HSE06 run on chalcopyrite CuAlS2 (I-42d), -2% biaxial strain in the (110) plane finished: onset of strong absorption (10 per μm) = 4.206 eV, reflectance at 589 nm = 17.93 %, refractive index at 589 nm = 2.469, extinction coefficient at 589 nm = 0.000, refractive index at 193 nm = 2.332, extinction coefficient at 193 nm = 1.179 [measured: unstrained CuAlS2 (chalcopyrite, I-42d): refractive index 2.4]
GGA-PBEsol run on Pt3YGe (P4mm, no. 99) finished: bulk modulus = 137 GPa
r2SCAN+D3(BJ) run on S (elemental sulfur) (P21/c, no. 14) finished: volume = 24.3 Å³ per atom [measured: volume 24.30 Å³/atom (diffraction)]
GGA-PBEsol run on Ni7PdPtCo3 (Pmmm, no. 47) finished: density = 10.95 g/cm³, mean distance to the nearest neighbour = 2.457 Å, lattice constant a = 3.615 Å, lattice constant b = 3.619 Å, lattice constant c = 10.31 Å, mean distance from the Co site to its 12 nearest neighbours = 2.516 Å
r²SCAN run on Pb2V3TiGe2 (P3m1, no. 156) finished: volume = 19.1 Å³ per atom
LAK run on Al3InNSb3 (R3m, no. 160) (remark: doubtful: it includes the strain energy of another functional's geometry) finished: formation energy = -0.11 eV per atom
GW (G0W0 from HSE06) run on LiAgCrO4 (I-4), +1.2% uniaxial strain along [001] finished: onset of strong absorption (10 per μm) = 4.709 eV, reflectance at 589 nm = 10.97 %, refractive index at 589 nm = 1.990, extinction coefficient at 589 nm = 0.000, refractive index at 193 nm = 2.058, extinction coefficient at 193 nm = 0.456
r²SCAN run on Zn5Hg3S6Te2 (P3m1, no. 156) finished: shear modulus (Hill average) = 22.54 GPa, Young's modulus (Hill average) = 60.17 GPa, elastic constant C11 = 89.95 GPa, elastic constant C12 = 45.86 GPa, elastic constant C13 = 40.38 GPa, elastic constant C33 = 115.9 GPa